DFT results

| formula | symmetry | system | functional | remark | result | lab value |
|---|---|---|---|---|---|---|
| Y2CoNi4Si3 | P-4m2 | - | PET-OMat-S (machine-learned potential) | - | atomic volume 14.8 A^3/atom | - |
| alpha-oxygen (O) | - | [010] axis strained uniaxially by +1% | HISS | - | computed band gap 5.56 eV | - |
| GaBr2 | C2/m | at 3 GPa | r²SCAN+rVV10 | - | first-shell Br bond distance (max.) 2.446 Å; ΔV/V0 -12.12 % | - |
| monoclinic Ni7Li3 | C2/m | - | PBEsol | - | E_form 0.06 eV atom⁻¹ | - |
| anticotunnite Mg2Ge | - | +1.6% biaxial strain parallel to (001) | CHGNet 0.3.0 (machine-learned potential) | - | energy difference ΔE with respect to the unstrained lattice 1.806 meV per atom; average of the two in-plane principal stresses (tension taken as positive) 0.848 GPa | - |
| triclinic Sc2Al3SiGe | P-1 | +1.5% biaxial strain parallel to (001) | PBEsol | - | electronic density of states near the Fermi level (within about 0.4 eV) 0.311 states/eV per atom; energy difference ΔE with respect to the unstrained lattice 5.004 meV per atom; average of the two in-plane principal stresses (tension taken as positive) 2.969 GPa | - |
| monoclinic Ge4SeTe3 | Pm | [100] axis strained uniaxially by -0.8% | LDA | doubtful: the gap is so narrow that the bands may be inverted | conduction-band effective mass 0.11 mₑ | - |
| orthorhombic InVO4 | Cmcm | pressure: 10 GPa | BLYP | - | atomic volume 13.0 A^3/atom | InVO4 (Cmcm) at ambient pressure: volume 13.53 Å³/atom (diffraction) |
| trigonal Sc2C | P-3m1 | - | AM05 | - | reflectance at 589 nm 38.40 %; real part of the complex refractive index at 589 nm 2.563; k (589 nm) 1.987; real part of the complex refractive index at 193 nm 1.341; k (193 nm) 2.054 | - |
| cubic TaNiAgAl | F-43m | - | PBEsol | - | electronic density of states near the Fermi level (within about 0.2 eV) 0.601 states/eV per atom; mean Fermi velocity ⟨vF⟩ 3.025 10⁵ m/s | - |
| rhombohedral In2Al3P5 | R3m | +1% biaxial strain parallel to (0001) | PBEsol | - | atomic volume 22.7 A^3/atom | - |
| rhombohedral Mg2SnHg2Se5 | R3m | - | HSE06 | - | electronic density of states near the Fermi level (within about 0.2 eV) 0.127 states/eV per atom | - |
| cubic Mn6RuPd | Pm-3 | constrained to the V6RuPd lattice | r2SCAN | doubtful | computed band gap 0.00 eV | - |
| rhombohedral SnGeSc4Se8 | R3m | - | PBEsol0 | - | computed Eg (direct) 2.180 eV | - |
| tetragonal HfScIr2 | P4/mmm | - | r2SCAN | - | density ρ 14.72 g/cm3; mean nearest-neighbor separation 2.805 Å | - |
| cubic Ir3Ge | Pm-3m | - | HSE06 | - | B0 313 GPa | - |